Simulation summary

Q: What does hybrid DFT (HSE06) give for the point defect Bi_Sn (4-fold site) in CaSn2S4 in Ama2, No. 40 (25% Bi)?
A: The computed widest gap near the Fermi level is 0.686 eV and the computed gap between filled and empty levels is 0.000 eV.

Task: estimate the HISS+SOC result for the point defect Cs_Rb (5-fold site) in Rb2SiS3 in C2/m, No. 12 (1 in 12).
Answer: computed widest gap near the Fermi level 4.452 eV and computed gap between filled and empty levels 4.452 eV

Experimentally, GeS0.25Se0.75 (alloy, Pnma) has a band gap of 1.27 eV (nanostructure, diffuse reflectance).
Task: estimate the hybrid DFT (HSE06) result for the point defect P_S (site 1 of 2) in ordered GeS0.25Se0.75 in Pm, No. 6 (1 in 4).
Answer: computed widest gap near the Fermi level 1.234 eV and computed gap between filled and empty levels 0.000 eV

When Ba2BiTaO6 (R-3) is measured, the band gap is 3.2 eV (film, 40 nm, optical absorption).
Q: What does hybrid DFT (HSE06) give for the point defect As_Bi in rhombohedral Ba2BiTaO6 (1 in 7) (remark: doubtful: the cell isn't fully relaxed)?
A: The computed widest gap near the Fermi level is 3.953 eV and the computed gap between filled and empty levels is 3.953 eV.